DFT results

According to DFT-r2SCAN, TiInBi in Ima2, #46 has an average volume per atom of 24 A^3/atom.
At the DFT-r2SCAN level, ScTaCo₂Sb₂ in Pmn2₁, #31 shows an average volume per atom of 18 A^3/atom.
At the r2SCAN+rVV10 level, Rb3Y3PaSe8 in R-3m shows an average volume per atom of 32 A^3/atom.
According to DFT-r2SCAN, Y2FePdC in P4/mmm has an average volume per atom of 18 A^3/atom.
At the DFT-r2SCAN level, Na₂SrTa₂O₇ in I4/mmm, #139 shows an average volume per atom of 13 A^3/atom.
At the DFT-r2SCAN level, Zr3Co6Ge2 in Im-3m shows an average volume per atom of 14 A^3/atom.
According to DFT-r2SCAN, Ti₃Co₂Al₃ in P6̄2m, #189 has an average volume per atom of 15 A^3/atom.
At the r2SCAN+rVV10 level, Ba₂SrSn₂Sb₄ in C2/m, #12 shows an average volume per atom of 35 A^3/atom.
At the DFT-r2SCAN level, CuNiSe₄ in C2/m, #12 shows an average volume per atom of 18 A^3/atom.
At the DFT-r2SCAN level, La₃Pt₂AuIn₃ in P6̄2m, #189 shows an average volume per atom of 24 A^3/atom.
At the r2SCAN+U+rVV10 level, TiV₂Cl₆ in C2/m, #12 shows an average volume per atom of 22 A^3/atom.
At the DFT-r2SCAN level, Zr₃GaCN in P3̄m1, #164 shows an average volume per atom of 15 A^3/atom.
At the DFT-r2SCAN level, Gd₂Co₂Al in Immm, #71 shows an average volume per atom of 19 A^3/atom. Experimentally, it has a volume of 19.27 Å³/atom (diffraction).
According to DFT-r2SCAN, TaNbGaC in P63mc has an average volume per atom of 14 A^3/atom.
According to DFT-r2SCAN, BaSrAgGe₃ in Fmmm, #69 has an average volume per atom of 27 A^3/atom.
At the DFT-r2SCAN level, Ca₂MgReN₄ in Pmn2₁, #31 shows an average volume per atom of 15 A^3/atom.